First-principles data

[PET-OMAD-S+D3(BJ) (machine-learned potential)] GaAl3As2P2 (space group Pm): average volume per atom = 21.0 A^3/atom
[DFT-r2SCAN] AsSSc (space group P4/nmm): average volume per atom = 18.1 A^3/atom
[AM05] ScInGaCrO6 (space group R3): average volume per atom = 11.0 A^3/atom
[r2SCAN+rVV10] Cu₂O₄ScY (space group P3̄m1): average volume per atom = 13.9 A^3/atom
[DFT-r2SCAN] Ag₇In₆ (space group R3̄m): average volume per atom = 20.7 A^3/atom
[DFT-PBEsol] IrO₆RuSr (space group P312): average volume per atom = 13.7 A^3/atom
[rev-vdW-DF2] GaIn₃Se₃Te (space group Pm): average volume per atom = 30.3 A^3/atom
[DFT-PBEsol] O₅RuSr₃ (space group Immm): average volume per atom = 14.3 A^3/atom
[DFT-PBEsol] Ir₂MgZn₆ (space group R3̄m): average volume per atom = 13.8 A^3/atom
[DFT-r2SCAN] wolframite-type MgMoO₄ (space group P2/c): average volume per atom = 10.9 A^3/atom; vs experimental value: MgMoO4 (C2/m): volume 13.23 Å³/atom (293 K, diffraction)
[DFT-PBEsol] Ba3Mg6CuAg2In3 (space group Fmm2): average volume per atom = 26.9 A^3/atom
[DFT-r2SCAN] AlAs₂In₂Sb (space group I4̄m2): average volume per atom = 28.5 A^3/atom
[optB88-vdW] KLiNb₂O₆ (space group R3): average volume per atom = 14.8 A^3/atom
[HSE03] AgAl₂Ni (space group Fm3̄m): average volume per atom = 14.0 A^3/atom
[DFT-r2SCAN] La₂Sb (space group P4/nmm): average volume per atom = 33.5 A^3/atom; vs experimental value: La2Sb (I4/mmm): volume 32.32 Å³/atom (diffraction)
[PET-OMat-S (machine-learned potential)] C₂Sn₂Ta₃Ti (space group P3m1): average volume per atom = 15.6 A^3/atom